Formula & Symmetry & Case & Method & Remark & Result & measured \\
\hline
MgTiCu4In2 & P4/mmm, no. 123 & neutral In_Cu, supercell of 32 atoms & HSE12s & - & density of states within about 0.4 eV of the Fermi level 0.274 states/eV per atom & - \\
SnGePbSi5 & Cm & neutral Sn vacancy, 32-atom cell & rev-vdW-DF2 & - & density of states within about 0.4 eV of the Fermi level 0.243 states/eV per atom & - \\
CaCdI4 & C2/m, no. 12 & two-dimensional crystal, 2 monolayers & r2SCAN+D3(BJ)+SOC & - & electron affinity 3.93 eV & - \\
MgLa2Al & Fm-3m, no. 225 & (110) face, 13.5 Å thin film & HSE & - & calculated band gap 0.00 eV & - \\
Mg4Rh2PtAu & R-3m, no. 166 & (10-10) face, 3.8 Å thin film & HSE & doubtful & density of states within about 0.2 eV of the Fermi level 0.325 states/eV per atom & - \\
ordered Mg0.5Cd0.5Te & R3m, no. 160 & (11-20) face, 6.9 Å thin film & LDA & - & ionization energy 5.62 eV & - \\
MgHfO3 & R-3 & (10-11) surface, 17.5 Å film & HSEsol & doubtful: it includes the strain energy of another functional's geometry & surface energy 1.67 J/m2 & - \\
Sc3PtZn3Si2 & P-62m, no. 189 & (10-10) face, 5.6 Å thin film & r²SCAN & - & surface energy 1.66 J/m2 & - \\
ZrPd2Sb & P63/mmc & - & LDA & - & density of states within about 0.4 eV of the Fermi level 0.561 states/eV per atom & - \\
Fr2HgF2Cl2 & I4/mmm, no. 139 & (100) face, 5.0 Å thin film & r²SCAN & - & electron affinity 2.48 eV & - \\
Sc6GeSe2S3 & C2/m, no. 12 & (010) face, 11.2 Å thin film & PET-OMat-S (machine-learned potential) & - & surface energy 0.80 J/m2 & - \\
Rb3TlLa2In2O8 & C2/m, no. 12 & - & MACE-MPA-0 (machine-learned potential) & - & energy of formation -2.04 eV/atom & - \\
SrCaGe & P-62m, no. 189 & - & HSE & doubtful: the gap is so narrow that the bands may be inverted & mean electron mass 0.07 m_e & - \\
Sr4MgZn3 & Pmm2 & - & r2SCAN+rVV10 & - & density of states within about 0.4 eV of the Fermi level 0.848 states/eV per atom & - \\
NiSiP2 & P-4m2, no. 115 & neutral Si_P, supercell of 32 atoms & LDA & - & density of states within about 0.4 eV of the Fermi level 0.402 states/eV per atom & - \\
Ti4Mo & I4/m, no. 87 & (110) face, 10.1 Å thin film & HSEsol & - & calculated band gap 0.00 eV & - \\
Ca2FeMoO6 & P2_1/c, no. 14 & - & GGA-PBEsol & - & volume 11.3 Å³/atom & volume = 11.52 Å³/atom (diffraction) \\
ordered Hg0.75Zn0.25Te & R3m, no. 160 & - & N12 & doubtful: it includes the strain energy of another functional's geometry & energy of formation -0.20 eV/atom & - \\
ordered Mg2.5Zn0.5Ag & Pbam, no. 55 & neutral V_Ag, supercell of 32 atoms & r²SCAN & - & mean outward shift of the defect site's first shell of neighbours 0.002 Å; largest shift of a host atom 0.186 Å & - \\
La4N2O3 & C2/m, no. 12 & (010) face, 5.5 Å thin film & EV93 & - & electron affinity 1.77 eV & - \\
magnesium orthovanadate (Mg3V2O8) & R-3m, no. 166 & Ti_V, on 1 of 4 sublattice sites & TASK & - & net spin moment of the cell 1 μB; largest spin moment on one atom 0.203 μB & - \\
ZrCo4Pd & F-43m & neutral C interstitial, 24-atom cell, from the pure elements & HSE & doubtful: it includes the strain energy of another functional's geometry & defect formation energy 1.46 eV & - \\
MgCd2Se2Te & P3m1, no. 156 & (11-20) face, 8.7 Å thin film & GGA-PBEsol & - & ionization energy 5.66 eV & - \\
TlHfSe2Cl & P2_1/m, no. 11 & P_Se (3-fold site), on 1 of 16 sublattice sites & r²SCAN & - & lattice constant a 8.649 Å; lattice constant b 3.850 Å; lattice constant c 8.961 Å; mean distance from the doped site to its 3 nearest neighbours 2.596 Å; change in volume per atom -0.918 % & - \\